Within AM05, HgCdS2 (space group P-4m2, #115) (under 8 GPa pressure) is found to have a V/N of 23 Å³ per atom.

Within PET-MAD-S 1.6 (machine-learned potential), Al2B3N5 (space group I-4m2, #119) (under 4 GPa pressure) is found to have a V/N of 7 Å³ per atom.

plumbic oxide (PbO2) (space group I41/amd, #141) was studied in DFT (PBEsol), where its V/N equals 16 Å³ per atom. When PbO2 (P42/mnm) is measured, the volume is 13.87 Å³/atom (diffraction).

AuHf4GeN2 (space group P-6m2, #187) was studied in DFT (PBEsol), where its V/N equals 15 Å³ per atom.

Within SevenNet-0+D3(BJ) (machine-learned potential), PtSiS (space group Pca21, #29) (under 15 GPa pressure) is found to have a V/N of 15 Å³ per atom.

Within PET-OMat-S (machine-learned potential), TiSiC2 (space group P3m1, #156) (under 3 GPa pressure) is found to have a V/N of 12 Å³ per atom.

AgAuPtY (space group F222, #22) was studied in r2SCAN meta-GGA, where its V/N equals 19 Å³ per atom.

Within GFN1-xTB (tight binding), AlGa4PAs4 (space group R3m, #160) is found to have a V/N of 23 Å³ per atom.

Si2STe3 (space group Cm, #8) was studied in r²SCAN+D3(BJ), where its V/N equals 33 Å³ per atom.

Within r²SCAN50+SOC, RbYS2 (space group P63/mmc) (+0.75% biaxial strain in the (10-10) plane) is found to have a V/N of 27 Å³ per atom. Experimentally, unstrained RbYS2 (R-3m) has a volume of 26.95 Å³/atom (302 K, diffraction).

Within r²SCAN+rVV10, Tl4I3Cl (space group Cm, #8) is found to have a V/N of 36 Å³ per atom.

In2ZnGeN4 (space group I-42m, #121) was studied in SevenNet-l3i5 (machine-learned potential), where its V/N equals 14 Å³ per atom.

CsVOCl4 (space group C2) was studied in DFT (PBEsol), where its V/N equals 27 Å³ per atom.

Al2InP2As (space group I-4m2, #119) (under uniaxial strain of -2.4% in the [110] direction) was studied in PET-OMAD-S (machine-learned potential), where its V/N equals 23 Å³ per atom.

lead titanium oxide (PbTiO3) (space group Imma, #74) was studied in DFT (PBEsol), where its V/N equals 12 Å³ per atom. In experiments on PbTiO3 (P4mm), the volume is 12.63 Å³/atom (diffraction).

In4Ba3O9 (space group R32, #155) was studied in SevenNet-l3i5 (machine-learned potential), where its V/N equals 16 Å³ per atom.

CaSr5Ge2O2 (space group I4/mmm, #139) was studied in r²SCANh, where its V/N equals 25 Å³ per atom.

bromellite (beryllium monoxide) was studied in r²SCANh, where its V/N equals 7 Å³ per atom. In the lab, BeO (P63mc) shows a volume of 6.90 Å³/atom (diffraction).

Within HSE06 hybrid DFT, Sc2SeS (space group P63/mmc, #194) is found to have a V/N of 19 Å³ per atom.

ZnMgSe2 (space group P-4m2, #115) (under 6 GPa pressure) was studied in HSE06 hybrid DFT, where its V/N equals 23 Å³ per atom.

Within MACE-MPA-0+D3(BJ) (machine-learned potential), TaTlK2Se4 (space group I-42m, #121) is found to have a V/N of 30 Å³ per atom.

Within mBEEF, NiPt2Si6 (space group P-3m1, #164) is found to have a V/N of 15 Å³ per atom.

Within DFT (PBEsol), CoMgGe (space group P4/nmm, #129) is found to have a V/N of 15 Å³ per atom.

K2CaMgF6 (space group Fm-3m) was studied in DFT (PBEsol), where its V/N equals 15 Å³ per atom.